First-principles data

wurtzite gallium mononitride, constrained to the AlN lattice | GW (G₀W₀@PBE) | calculated Eg 3.63 eV [measured: unstrained GaN (wurtzite, P63mc): band gap = 3.39 eV (298 K)]
trigonal Mo4S5SeTe2 [P3m1, #156], external pressure of 1 GPa | rev-vdW-DF2 | calculated Eg 0.00 eV
CsLiCdF4 [P4/mmm], on the lattice of CsLiCoF4 | hybrid DFT (HSE06) | calculated Eg 5.07 eV
tetragonal PbLi2GeSe4 [I-4, #82] | revPBE | calculated Eg 0.75 eV
tungsten(IV) sulfide (WS2), nanosheet | HSE06@PBE | calculated Eg 2.56 eV
orthorhombic Hg3MgS4 [Amm2, #38], constrained to the MgCd3S4 lattice | PBE0@PBE | calculated Eg 1.76 eV
monoclinic Al3In2B3N8 [Pm, #6] | DFT (LDA) | calculated Eg 2.03 eV
monoclinic Sn2GeSiO8 [C2/m, #12] | HSEsol | calculated Eg 3.29 eV
trigonal Pt2ZrSe6 [P-3m1, #164], constrained to the TiPt2Se6 lattice | DFT (LDA) | calculated Eg 0.00 eV
Y2O3 [Pbcn], on the lattice of In2O3 | LAK | calculated Eg 5.25 eV [measured: unstrained Y2O3 (Ia-3): band gap = 5.6 eV (approximate value)]
orthorhombic NbTaO5 [Pmc21, #26], (001) in-plane biaxial strain of -1.5% | DFT (r2SCAN) | calculated Eg 3.25 eV
Ta2O5 [Pbam], +3.6% shear strain between [100] and [010] | HSE06@PBE | calculated Eg 4.80 eV [measured: unstrained Ta2O5 (Amm2): band gap = 4.0 eV (powder, diffuse reflectance)]